{"compound": "Hf2 In1 Te4", "space_group": "P2/m", "method": "r2SCAN", "electronic density of states near the Fermi level (within about 0.2 eV) [states/eV per atom]": 0.390}
{"compound": "N1 Zr4", "space_group": "Pm3̄m", "method": "r2SCAN", "K0 [GPa]": 137}
{"compound": "bcc In", "expt.": "In (I4/mmm): volume 26.02 Å³/atom (diffraction)", "method": "PBEsol+D3(BJ)", "volume per atom [A^3/atom]": 24.3}
{"compound": "Hf1 Se1 Te1", "space_group": "I2₁2₁2₁", "method": "B1WC", "energy at which optical absorption first reaches 10 per micrometre [eV]": 2.697, "reflectivity R(λ = 589 nm) [%]": 21.80, "index of refraction at 589 nm": 2.752, "589 nm extinction coefficient": 0.000, "index of refraction at 193 nm": 1.701, "193 nm extinction coefficient": 1.566}
{"compound": "Co5 Ta3", "space_group": "Cmmm", "system": "-1.2% uniaxial strain parallel to [010]", "method": "r2SCAN", "electronic density of states near the Fermi level (within about 0.2 eV) [states/eV per atom]": 0.860, "strain energy [meV per atom]": 1.426, "longitudinal stress in uniaxial tension (+) or compression (−) [GPa]": -2.703}
{"compound": "Co1 Ni3 Pd1", "space_group": "Imm2", "system": "+1.2% uniaxial strain parallel to [001]", "method": "PBEsol", "electronic density of states near the Fermi level (within about 0.2 eV) [states/eV per atom]": 1.375, "spin polarization near the Fermi level [%]": -76.57, "maximum site-projected spin moment [μB]": 1.804, "strain energy [meV per atom]": 1.067, "longitudinal stress in uniaxial tension (+) or compression (−) [GPa]": 2.482}
{"compound": "As3 Ga7 P2 Sb2", "space_group": "Cm", "method": "r2SCAN", "energy at which optical absorption first reaches 10 per micrometre [eV]": 2.069, "reflectivity R(λ = 589 nm) [%]": 39.19, "index of refraction at 589 nm": 4.282, "589 nm extinction coefficient": 0.518, "index of refraction at 193 nm": 1.201, "193 nm extinction coefficient": 2.647}
{"compound": "Ca2WSeO8", "space_group": "P2/c", "system": "+2.25% uniaxial strain along [100], other dimensions held", "method": "PBEsol", "average electron effective mass [m_e]": 1.04}